DFT results

PBE0 predicts that Au2Lu in I4/mmm has an average volume per atom of 20.0 Å^3/atom.
LDA predicts that rock salt ytterbium monoarsenide has an average volume per atom of 22.2 Å^3/atom. In experiments on YbAs (Fm-3m), the volume is 23.12 Å³/atom (diffraction).
vdW-DF-cx predicts that Co2Na7O6 in C2/c has an average volume per atom of 14.4 Å^3/atom. In experiments on Co2Na7O6 (C2/c), the volume is 14.47 Å³/atom (diffraction).
optB86b-vdW predicts that UO2 in Fm-3m has an average volume per atom of 13.1 Å^3/atom. Measurements on it find a volume of 13.63 Å³/atom (diffraction).
LDA predicts that Sn2P2Se6 (tin hexaselenohypodiphosphate) in P2_1/c has an average volume per atom of 23.7 Å^3/atom. When it is measured, the volume is 25.23 Å³/atom (diffraction).
rev-vdW-DF2 gives α-Sn2Hg3K2S8 an average volume per atom of 27.6 Å^3/atom. As measured, Sn2Hg3K2S8 (Aea2) has a volume of 27.20 Å³/atom (293 K, diffraction).
r²SCAN gives K2S (dipotassium monosulfide) in Fm-3m an average volume per atom of 34.0 Å^3/atom. Experimentally, it has a volume of 33.65 Å³/atom (diffraction).
vdW-DF-cx gives Ti3O5(OH)2 (protonated trititanate) in C2/m an average volume per atom of 11.6 Å^3/atom. Measurements on it find a volume of 11.31 Å³/atom (300 K, diffraction).
revTPSS predicts that pyrite-type osmium(IV) sulfide has an average volume per atom of 14.9 Å^3/atom. Experiment gives it a volume of 14.79 Å³/atom (diffraction).
AM05 predicts that La3Te4 in I-43d has an average volume per atom of 31.0 Å^3/atom. Experimentally, La3Te4 (I-43d) has a volume of 31.88 Å³/atom (diffraction).
LAK predicts that xenotime thulium(III) phosphate has an average volume per atom of 11.6 Å^3/atom. As measured, it has a volume of 11.62 Å³/atom (diffraction).
GGA-PBE gives antifluorite Li2S in Fm-3m an average volume per atom of 15.5 Å^3/atom. In the lab, it shows a volume of 15.62 Å³/atom (diffraction).
B3LYP predicts that Bi3FeMo2O12 in C2/c has an average volume per atom of 14.5 Å^3/atom.
HSE predicts that EuCd2P2 in P-3m1 has an average volume per atom of 23.6 Å^3/atom.
r²SCAN gives farringtonite Mg3(PO4)2 in P21/c an average volume per atom of 12.2 Å^3/atom. As measured, Mg3(PO4)2 (P21/c) has a volume of 12.24 Å³/atom (296 K, diffraction).
revPBE+D3 gives Pb2VO2(SeO3)2Cl in P21 (remark: D3 may have made this false) an average volume per atom of 16.0 Å^3/atom. When it is measured, the volume is 15.75 Å³/atom (293 K, diffraction).